DFT results

Task: estimate the GFN1-xTB (tight binding) result for PbSi3C2Ge2 (space group Cmm2, orthorhombic) (-2% uniaxial strain along [001]).
Answer: cell volume per atom 17.2 A^3/atom

Task: estimate the SevenNet-l3i5 (machine-learned potential) result for RuCo2Ni2Si10 (space group R-3m, rhombohedral) (+1% biaxial strain in the (0001) plane).
Answer: cell volume per atom 13.5 A^3/atom

Q: What does DFT (PBE) give for AgZr2 (space group I4/mmm, tetragonal)?
A: The cell volume per atom is 21.5 A^3/atom.
Experimentally, AgZr2 (I4/mmm) has a volume of 21.08 Å³/atom (diffraction).

Task: estimate the DFT (PBE) result for TaWMo2 (space group P2/m, monoclinic).
Answer: cell volume per atom 16.4 A^3/atom

Task: estimate the PET-OMat-S (machine-learned potential) result for MgCdZn2O4 (space group Cm, monoclinic) (+1.5% uniaxial strain along [010]).
Answer: cell volume per atom 13.5 A^3/atom

Task: estimate the DFT (PBE) result for Mg3Hg4S2Se5 (space group R3m, rhombohedral).
Answer: cell volume per atom 28.0 A^3/atom

Q: What does r2SCAN+rVV10 give for GaSe (space group C2/m)?
A: The cell volume per atom is 24.8 A^3/atom.
Experimentally, GaSe (P63/mmc) has a volume of 24.24 Å³/atom (diffraction).

Task: estimate the rVV10 result for Sb2S3 (space group R-3m).
Answer: cell volume per atom 25.1 A^3/atom
Measurements on Sb2S3 (Pnma) find a volume of 24.41 Å³/atom (diffraction).

Q: What does SevenNet-0 (machine-learned potential) give for Zr3Ti2N5 (space group C2/m, monoclinic) (-1.5% biaxial strain in the (100) plane)?
A: The cell volume per atom is 11.1 A^3/atom.

Q: What does SevenNet-l3i5 (machine-learned potential) give for Mg3AlGaO6 (space group R3m, rhombohedral)?
A: The cell volume per atom is 11.1 A^3/atom.

Task: estimate the DFT (PBE) result for MnP-type nickel monosilicide (+2% uniaxial strain along [001]).
Answer: cell volume per atom 12.3 A^3/atom
Experiment gives unstrained NiSi (Pnma) a volume of 12.15 Å³/atom (diffraction).

Task: estimate the PET-OMAD-S (machine-learned potential) result for Na2SnWO6 (space group R-3, rhombohedral).
Answer: cell volume per atom 11.8 A^3/atom

Q: What does DFT (PBEsol) give for Gd2GaAlO6 (space group C2/m)?
A: The cell volume per atom is 11.6 A^3/atom.

Task: estimate the DFT (PBE) result for HfCoNiSi2 (space group C2).
Answer: cell volume per atom 13.5 A^3/atom

Q: What does DFT (PBE) give for CuAu-type InGaAs2 (+1.5% uniaxial strain along [110])?
A: The cell volume per atom is 26.8 A^3/atom.

Task: estimate the SevenNet-0 (machine-learned potential) result for ZnSbAsO (space group P4/nmm) (at 12 GPa).
Answer: cell volume per atom 15.8 A^3/atom

Task: estimate the DFT (PBE) result for SiGe9 (space group R3m, rhombohedral).
Answer: cell volume per atom 23.7 A^3/atom

Task: estimate the PET-OMat-S (machine-learned potential) result for GeScSbSe4 (space group I-4m2, tetragonal).
Answer: cell volume per atom 25.5 A^3/atom

Task: estimate the PET-MAD-S 1.6 (machine-learned potential) result for Sc3AlN4 (space group P4/mmm, tetragonal).
Answer: cell volume per atom 10.6 A^3/atom

Q: What does PET-OMat-S (machine-learned potential) give for otavite (cadmium(II) carbonate) (space group R-3c, rhombohedral)?
A: The cell volume per atom is 12.1 A^3/atom.
As measured, it has a volume of 11.39 Å³/atom (diffraction).

Q: What does DFT (PBE) give for beta-cristobalite silicon(IV) oxide (space group I-42d, tetragonal) (+0.5% biaxial strain in the (001) plane)?
A: The cell volume per atom is 15.8 A^3/atom.
Experiment gives unstrained SiO2 (P3221) a volume of 12.58 Å³/atom (298 K, diffraction).

Task: estimate the DFT (PBE) result for Zn3InAlO6 (space group R3m) (+0.75% uniaxial strain along [11-20]).
Answer: cell volume per atom 12.0 A^3/atom

Task: estimate the MACE-MPA-0 (machine-learned potential) result for La2NiSiO6 (space group P4/mmm, tetragonal) (remark: not the ground state).
Answer: cell volume per atom 11.4 A^3/atom

Q: What does DFT (PBE) give for PbSnSSe (space group Pmm2, orthorhombic)?
A: The cell volume per atom is 28.3 A^3/atom.